Simulation summary

- Ti2Cu3 (space group I4/mmm): PBEsol+DMFT at 600 K with a fixed double counting, paramagnetic paramagnet's gap by DMFT 0.0 eV, mass enhancement by DMFT 1.36, electronic heat capacity coefficient γ by DMFT, per formula unit 19.3 mJ/(mol K²), largest instantaneous local moment along one axis by DMFT 1.70 μB, paramagnet's largest lasting local moment along one axis by DMFT 0.39 μB
- Sc4Pt7Si2 (space group Pbam): r2SCAN meta-GGA net magnetic moment 0.00 μB/atom
- InAsSe (space group Pnma): r2SCAN meta-GGA electronic permittivity by r2SCAN 8.48
- Ba2H3I (space group P-3m1): r2SCAN meta-GGA shear modulus 17 GPa, Young's modulus 42 GPa
- Ra4Ta4O11 (space group P4/mmm): r2SCAN meta-GGA net magnetic moment 0.00 μB/atom
- zinc-blende AlP: derived from r2SCAN and from AFQMC on cohesion (with the RPA's size correction) cohesive energy by AFQMC per volume 0.2098 eV/Å³
- Zr5Te4 (space group I4/m): r2SCAN+rVV10 density 7.12 g/cm³, energy above competing phases -7 meV/atom, cohesive energy 5.42 eV/atom, states at Fermi level 0.62 per eV per atom
- Y2Cu2O5 (space group Pna21): HSE06 hybrid DFT formation energy -2.38 eV/atom; vs observed: formation enthalpy -2210 kJ/mol (powder, 298.15 K)
- CaPbTi2O6 (space group Pmn2_1): r2SCAN meta-GGA formation energy -2.96 eV/atom
- TiCo7 (space group Fm-3m): r2SCAN meta-GGA formation energy -0.05 eV/atom
- CaAg9Al2 (space group I4_1/amd): r2SCAN meta-GGA net magnetic moment 0.00 μB/atom
- (121) LuAlO3 perovskite surface: r2SCAN meta-GGA ionization energy 6.62 eV
- Ba3Ir2O7 (space group I4/mmm): r2SCAN meta-GGA net magnetic moment 0.00 μB/atom
- (310) La3Au3Bi4 surface (space group I-43d): r2SCAN meta-GGA (remark: may be polar) surface energy 0.86 J/m2
- Li4Fe3GaO8 (space group P-4m2), transition: Néel: HSE06 fit to orders mean-field Néel temperature by the fit to orders in HSE06 652 K, Curie-Weiss temperature by the fit to orders in HSE06 -572 K
- Zn4O3S (space group I-42m): HSE06 hybrid DFT calculated least direct gap 2.35 eV
- La2In (space group P6_3/mmc), spin-unpolarized: r2SCAN meta-GGA calculated band gap 0.00 eV
- (001) ordered Ba0.5Sr0.5S surface (space group P4/mmm): r2SCAN meta-GGA surface energy 0.39 J/m2
- Ca10(PO4)6Se (space group P-3): diffusion Monte Carlo on cohesion (with LDA's fixed nodes, against r2SCAN) correction by diffusion Monte Carlo to the cohesive energy -0.06 eV per atom
- (110) HgZn2SeS2 surface (space group Cmc2_1): r2SCAN+rVV10 surface energy 0.45 J/m2
- Mo4N3 (space group Imm2): r2SCAN meta-GGA density 9.31 g/cm³, energy above competing phases 4 meV/atom, cohesive energy 5.73 eV/atom, states at Fermi level 0.41 per eV per atom
- (001) CaTi2N3 surface (space group Immm): r2SCAN meta-GGA surface energy 1.50 J/m2
- Mg4VO5 (space group R-3m), start: HSE06: DFT (HSE06) band gap of the HSE06 run from which G0W0 starts 3.12 eV
- Ca5Ni3 (space group I4/mcm), (102) surface, no spin: r2SCAN meta-GGA work function 2.93 eV